Simulation summary

BaGa4Se7 (Pc) (geometry: r2SCAN-rVV10) was studied in G0W0 from PBE, where its theoretical minimum direct band gap equals 2.80 eV. Measurements on BaGa4Se7 (Pc) find a band gap of 2.64 eV.

Cs2AgF4 (Cmce) was studied in r²SCAN+rVV10, where its atomization energy per atom equals 3.55 eV per atom.

Cu2CoSnS4 (I-42m) was studied in revPBE, where its volume equals 20.2 Å3/atom. Experiment gives it a volume of 19.63 Å³/atom (diffraction).

Within vdW-DF-cx, orthorhombic CsPbBr3 is found to have a theoretical band gap of 1.99 eV.

Nb2SnC MAX phase (P6_3/mmc) was studied in r²SCAN+D3, where its elastic constant C33 equals 281 GPa, its elastic constant C44 equals 113 GPa and its elastic constant C66 equals 82.1 GPa.

Within PBE0, Tl2S (R3) is found to have a theoretical minimum direct band gap of 2.29 eV. When it is measured, the band gap is 1.12 eV (anti-CdI2-type superstructure, optical absorption).

tetragonal zircon BiVO4 (I4_1/amd) was studied in PBE+U, where its K_0 equals 108 GPa. As measured, BiVO4 (C2/c) has a bulk modulus of 150 GPa.

Within r2SCAN, Be2(BO3)(OH) (Pbca) (crystal structure from r2SCAN with D4 dispersion) is found to have an electronic part of the relative permittivity (ε_el) of 2.56.